Simulation summary

## Sc2 Se3 Y1 (space group P3̄m1, No. 164)
r2SCAN results
density of states within about 0.2 eV of the Fermi level: 0.562 states/eV per atom

## Ge3 Pb1 Te4 (space group Pm, No. 6)
HSE06 results
mean distance from the Pb site to its 8 nearest neighbours: 3.461 Å

## CO2 (space group Pa-3), at 1 GPa
LDA results
remark: doubtful: the pseudopotential, basis or grid may have caused an error
mean electron mass: 4.95 m_e

## C6 Cl4 S4 (space group P2₁/c, No. 14)
r2SCAN+D3(BJ) results
lattice constant a: 9.122 Å
lattice constant b: 3.815 Å
lattice constant c: 16.16 Å
density: 2.038 g/cm³
mean distance to the nearest neighbour: 1.561 Å
β of the conventional cell: 97.76 °

## Mo2 Nb1 W8 (space group C2/m, No. 12), at 6 GPa
r2SCAN results
density of states within about 0.4 eV of the Fermi level: 0.415 states/eV per atom

## Ge2 Pt1 Ru1 Si2 (space group R3̄m, No. 166)
MVS results
calculated band gap: 0.00 eV

## C₁₀H₁₀I₂N₂Pd (space group C2/m, No. 12)
HSE06 results
remark: doubtful: it includes the strain energy of another functional's geometry
energy of formation: -0.11 eV/atom

## Mn1 Ni6 Zn1 (space group P6̄m2, No. 187), -1.2% [11̄00] uniaxial strain
r2SCAN results
lattice constant a: 4.996 Å
lattice constant c: 4.083 Å
density: 8.815 g/cm³
mean distance to the nearest neighbour: 2.468 Å
shortest distance from Ni to its first shell of neighbours: 2.445 Å
longest distance from Ni to its first shell of neighbours: 2.595 Å

## Li4Ag3 (space group I4/mmm), on the lattice of Mg4Ag3
OFR2 results
density of states within about 0.2 eV of the Fermi level: 0.330 states/eV per atom

## Ca1 In2 Ir2 (space group I4/mmm, No. 139)
TPSS results
density of states within about 0.2 eV of the Fermi level: 0.450 states/eV per atom

## Cu3 Fe2 Ge1 (space group P6₃/mmc, No. 194)
r2SCAN-L results
net moment: 0.87 μB/atom

## Mn3GeSn2 (space group P6/mmm), spins ferromagnetic
RPA@PBEsol results
remark: doubtful: it includes the strain energy of another functional's geometry
energy of formation: -0.08 eV/atom

## As2 Te1 Zn1 (space group R3m, No. 160), +1% biaxial strain parallel to (0001)
r2SCAN+D3(BJ) results
volume: 25.1 Å³/atom

## Ga1 N6 Sc5 (space group C2/m, No. 12), +3% biaxial strain parallel to (001)
SCAN results
hole mass (harmonic mean over directions): 0.415 m_e

## Sc4ZrZn5 (space group P4/mmm)
r2SCAN results
density of states within about 0.2 eV of the Fermi level: 0.769 states/eV per atom
shear modulus (Hill average): 50.03 GPa
Young's modulus (Hill average): 126.1 GPa
elastic constant C11: 123.4 GPa
elastic constant C12: 70.65 GPa
elastic constant C13: 69.40 GPa

## A15 Ta₃Sn, +2% [111] uniaxial strain
PBEsol results
volume: 18.3 Å³/atom
experiment: unstrained Ta3Sn (Pm-3n): volume = 18.36 Å³/atom (diffraction)

## Sr3Cr2O8 (space group R-3m), +0.75% uniaxial strain along [0001]
r2SCAN results
density of states within about 0.4 eV of the Fermi level: 0.380 states/eV per atom
spin polarisation near the Fermi level: 100 %
largest spin moment on one atom: 1.002 μB
energy relative to the unstrained cell: 0.349 meV/atom
uniaxial stress, positive in tension: 1.184 GPa

## Sn1 Ti2 (space group P6₃/mmc, No. 194)
v2-sregTM results
remark: doubtful: the average over energy may be far from the value at the Fermi level itself, and can even change the other way
density of states within about 0.2 eV of the Fermi level: 0.557 states/eV per atom

## Ru2B3 (space group P63/mmc), +1.12% shear strain between [11-20] and [0001]
OFR2 results
density of states within about 0.2 eV of the Fermi level: 0.203 states/eV per atom

## wolframite indium tantalate (space group P2/c, No. 13), [100]–[010] shear strain: +1.5%
r2SCAN results
energy relative to the unstrained cell: 0.648 meV/atom
shear stress: 1.139 GPa

## Au1 In2 Ni3 (space group P6/mmm, No. 191)
PBEsol results
energy of formation: -0.05 eV/atom

## Cd3 Mg1 S3 Se2 Zn1 (space group P1, No. 1), P1 site ordering, fraction of unlike pairs = 45%
PBEsol results
remark: doubtful: it relaxed to a cell whose proportions differ from the given one's by over 8%
energy of formation: -0.77 eV/atom

## YTe (space group P-6m2)
MACE-MPA-0 (machine-learned potential) results
volume: 29.3 Å³/atom
experiment: YTe (Fm-3m): volume = 28.57 Å³/atom (diffraction)

## Cs1 P2 Tl1 Zn2 (space group P3̄m1, No. 164)
MS-B86bl results
volume: 26.4 Å³/atom